F3 H6 Ni1 O3 in R3m
functional: GGA-PBEsol
remark: doubtful
length of lattice vector a: 7.028 Å
length of lattice vector c: 7.411 Å

Hf1 S1 Se1 in C2/m
functional: r2SCAN+D3(BJ)
length of lattice vector a: 24.98 Å
cell length b: 3.683 Å
length of lattice vector c: 6.368 Å
D_calc: 6.757 g cm⁻³
average nearest-neighbour interatomic distance: 2.574 Å
β angle of the conventional unit cell: 103.7 degrees

SnTe2 in Pa-3, +1.5% biaxial strain in the (111) plane
functional: r²SCAN
length of lattice vector a: 7.618 Å
D_calc: 5.624 g cm⁻³
average nearest-neighbour interatomic distance: 2.919 Å
minimum first-shell distance around Sn: 3.200 Å
longest Sn–X distance (X = first-shell neighbor): 3.239 Å
strain along the (111) plane normal: -2.396 %

Cl4 H2 Si2 in P21/c
functional: r2SCAN+D3(BJ)
length of lattice vector a: 7.027 Å
cell length b: 6.514 Å
length of lattice vector c: 8.350 Å
D_calc: 1.804 g cm⁻³
average nearest-neighbour interatomic distance: 1.761 Å
β angle of the conventional unit cell: 105.6 degrees

C2 N2 S3 in Pnma
functional: r2SCAN+D3(BJ)
length of lattice vector a: 9.964 Å
cell length b: 12.71 Å
length of lattice vector c: 4.158 Å
D_calc: 1.869 g cm⁻³
average nearest-neighbour interatomic distance: 1.440 Å
experimental value: a = 10.14, b = 12.82, c = 4.35 Å (diffraction, on the paper's own axes)

Co4 Mn1 Pt1 in P2/m, uniaxial strain ∥ [100]: +4.5%
functional: GGA-PBEsol
length of lattice vector a: 4.576 Å
cell length b: 2.546 Å
length of lattice vector c: 6.130 Å
D_calc: 11.29 g cm⁻³
average nearest-neighbour interatomic distance: 2.451 Å
minimum first-shell distance around Co: 2.400 Å

CuAu-ordered InGaP2 in P-4m2, +1.2% biaxial strain in the (001) plane
functional: GGA-PBEsol
length of lattice vector a: 4.037 Å
length of lattice vector c: 5.619 Å
D_calc: 4.470 g cm⁻³
average nearest-neighbour interatomic distance: 2.427 Å
minimum first-shell distance around Ga: 2.393 Å
longest Ga–X distance (X = first-shell neighbor): 2.393 Å

Cr2TaNbC4 in P2/m
functional: r²SCAN
length of lattice vector a: 5.172 Å
cell length b: 3.116 Å
length of lattice vector c: 5.397 Å
D_calc: 8.674 g cm⁻³
average nearest-neighbour interatomic distance: 2.152 Å

C1 O2 in Cmce, P = 0.5 GPa
functional: r2SCAN+D3(BJ)
length of lattice vector a: 5.263 Å
D_calc: 1.828 g cm⁻³
average nearest-neighbour interatomic distance: 1.160 Å
experimental value: C1 O2 (solid, Pa-3) at ambient pressure: density = 1.607 g/cm³ (163 K)

Al1 Cu1 Ga4 Te8 in P-42m, uniaxial strain ∥ [001]: +1.5%
functional: HSE
length of lattice vector a: 5.918 Å
length of lattice vector c: 12.22 Å
D_calc: 5.392 g cm⁻³
average nearest-neighbour interatomic distance: 2.619 Å
minimum first-shell distance around Al: 2.640 Å
longest Al–X distance (X = first-shell neighbor): 2.640 Å

C6H4Br2O2S in Pc, +2% (001) biaxial strain
functional: r2SCAN+D3(BJ)
length of lattice vector a: 4.045 Å
cell length b: 11.36 Å
length of lattice vector c: 9.693 Å
D_calc: 2.384 g cm⁻³
average nearest-neighbour interatomic distance: 1.342 Å
minimum first-shell distance around S: 1.724 Å

Ni2 Pd3 Pt1 Si3 in Amm2, +0.75% (001) biaxial strain
functional: r²SCAN
length of lattice vector a: 3.602 Å
cell length b: 10.63 Å
length of lattice vector c: 6.235 Å
D_calc: 9.963 g cm⁻³
average nearest-neighbour interatomic distance: 2.365 Å
minimum first-shell distance around Pd: 2.371 Å

Ba1 Fe1 P2 Pt1 in F222
functional: GGA-PBEsol
length of lattice vector a: 5.561 Å
cell length b: 5.562 Å
length of lattice vector c: 12.27 Å
D_calc: 7.878 g cm⁻³
average nearest-neighbour interatomic distance: 2.521 Å
minimum first-shell distance around Ba: 3.334 Å

O4 Sr1 W1 in P2/c
functional: GGA-PBEsol
length of lattice vector a: 5.405 Å
cell length b: 5.790 Å
length of lattice vector c: 5.332 Å
D_calc: 6.706 g cm⁻³
average nearest-neighbour interatomic distance: 1.945 Å
β angle of the conventional unit cell: 95.36 degrees
experimental value: O4 Sr1 W1 (scheelite, I41/a): density = 6.354 g/cm³

C2 Y1 in C2/m
functional: GGA-PBEsol
length of lattice vector a: 5.101 Å
cell length b: 5.028 Å
length of lattice vector c: 6.109 Å
D_calc: 4.864 g cm⁻³
average nearest-neighbour interatomic distance: 1.683 Å
β angle of the conventional unit cell: 100.1 degrees
experimental value: C2 Y1 (tetragonal, I4/mmm): density = 4.53 g/cm³

Al1 B4 Ti1 in P6/mmm
functional: r²SCAN
length of lattice vector a: 3.002 Å
length of lattice vector c: 13.06 Å
D_calc: 3.848 g cm⁻³
average nearest-neighbour interatomic distance: 1.939 Å
minimum first-shell distance around B: 1.733 Å
longest B–X distance (X = first-shell neighbor): 1.733 Å

Mo2 S5 Te3 W2 in P3m1, uniaxial strain ∥ [11-20]: -2.4%
functional: r2SCAN+D3(BJ)
length of lattice vector a: 3.288 Å
length of lattice vector c: 26.06 Å
D_calc: 7.615 g cm⁻³
average nearest-neighbour interatomic distance: 2.478 Å
minimum first-shell distance around W: 2.404 Å
longest W–X distance (X = first-shell neighbor): 2.713 Å

Hf1 Ni2 Si4 Zr1 in P4mm
functional: r²SCAN
length of lattice vector a: 3.676 Å
length of lattice vector c: 8.865 Å
D_calc: 6.922 g cm⁻³
average nearest-neighbour interatomic distance: 2.484 Å
minimum first-shell distance around Zr: 2.784 Å
longest Zr–X distance (X = first-shell neighbor): 2.985 Å

Al2 Co1 La1 in Cmcm
functional: GGA-PBE
length of lattice vector a: 4.121 Å
cell length b: 16.28 Å
length of lattice vector c: 9.416 Å

Au1 Cr2 Se4 in Fd-3m
functional: r²SCAN
length of lattice vector a: 10.63 Å
D_calc: 6.819 g cm⁻³
average nearest-neighbour interatomic distance: 2.531 Å

Hf1 In2 Rh4 Si1 in P4/mmm, +2% (001) biaxial strain
functional: r²SCAN
length of lattice vector a: 4.363 Å
length of lattice vector c: 6.655 Å
D_calc: 11.11 g cm⁻³
average nearest-neighbour interatomic distance: 2.706 Å
minimum first-shell distance around Hf: 2.823 Å
longest Hf–X distance (X = first-shell neighbor): 3.085 Å

Hg3 S6 Se2 Zn5 in P3m1, -0.8% (0001) biaxial strain
functional: r²SCAN
length of lattice vector a: 3.928 Å
length of lattice vector c: 26.77 Å
D_calc: 5.938 g cm⁻³
average nearest-neighbour interatomic distance: 2.398 Å
strain along the (0001) plane normal: 0.519 %

Te3 Y8 in C2/m, +2% (100) biaxial strain
functional: r²SCAN
length of lattice vector a: 31.26 Å
cell length b: 4.178 Å
length of lattice vector c: 24.95 Å
D_calc: 5.354 g cm⁻³
average nearest-neighbour interatomic distance: 3.178 Å
minimum first-shell distance around Y: 3.104 Å
experimental value: Te3 Y8 (C2/m): a = 31.153, b = 4.07, c = 24.375 Å (296 K, Guinier X-ray powder diffraction, on the paper's own axes)

C14H18Au2Cl4N2 in C2/m
functional: HSE06+D3
length of lattice vector a: 17.62 Å
cell length b: 6.800 Å
length of lattice vector c: 8.145 Å
D_calc: 2.718 g cm⁻³
average nearest-neighbour interatomic distance: 1.300 Å
β angle of the conventional unit cell: 110.1 degrees
experimental value: a = 17.773, b = 6.84, c = 8.373 Å (single crystal, 298 K, single-crystal X-ray diffraction, on the paper's own axes)